GGA-PBE run on ReO3-type tungsten(VI) oxide finished: theoretical Eg = 0.7 eV [experiment: WO3 (monoclinic, P21/c): band gap 2.8 eV]
r2SCAN+rVV10 run on GaAlN2, thin film exposing the (11-20) face, about 8 Å thick finished: theoretical Eg = 2.4 eV
GW (G0W0 from PBE) run on Li2KAgF4 [I-4] finished: theoretical Eg = 5.8 eV
optB88-vdW run on CsSnICl2 [P4/mmm, no. 123] finished: theoretical Eg = 0.6 eV
PBEsol+D3(BJ) run on AlGa2BN4 [Amm2, no. 38] finished: theoretical Eg = 2.5 eV
HSEsol run on MnPtSe3S, sheet finished: theoretical Eg = 0.5 eV
BLYP run on Si5C4Sn [P1] finished: theoretical Eg = 0.0 eV
GGA-PBE run on tetragonal lanthanum dicarbide, (110) slab, 5.6 Å film finished: theoretical Eg = 0.0 eV [experiment: bulk LaC2 (tI6 (CaC2 type), I4/mmm): band gap 0 eV (a metal, no gap)]
DFT-LDA run on Na4ZrCO6 [C2], (100) surface, 9.3 Å film finished: theoretical Eg = 2.9 eV
GGA-PBE run on Ti2CN [P4/mmm, no. 123] finished: theoretical Eg = 0.0 eV
HSE06+D3(BJ) run on zinc-blende aluminum arsenide [F-43m, no. 216], (110) slab, 12.2 Å film finished: theoretical Eg = 1.7 eV [experiment: bulk AlAs (F-43m): band gap 2.16 eV (298 K)]
GGA-PBE run on MgZn4S5, (11-20) film, about 8 Å thick (on the ordered crystal's own axes) finished: theoretical Eg = 2.6 eV
PBE+D3(BJ) run on ε-gallium selenide, 2D slab, 4 layers finished: theoretical Eg = 1.1 eV [experiment: GaSe (trilayer, P-6m2): band gap 2.3 eV (few layers, film, 3 layers, scanning tunnelling spectroscopy)]
vdW-DF2 run on MgSnSSe [R3m, no. 160] finished: theoretical Eg = 0.6 eV
HSE06@PBE run on WSSe [P-3m1], sheet, 1 layer finished: theoretical Eg = 2.2 eV [experiment: WSSe (P3m1): optical gap 1.89 eV (film, 1 layer, 4 K, reflectance contrast and photoluminescence)]
GGA-PBE run on Ta2O5 [Cmmm] finished: theoretical Eg = 2.2 eV [experiment: Ta2O5 (phase not stated): band gap 3.9 eV]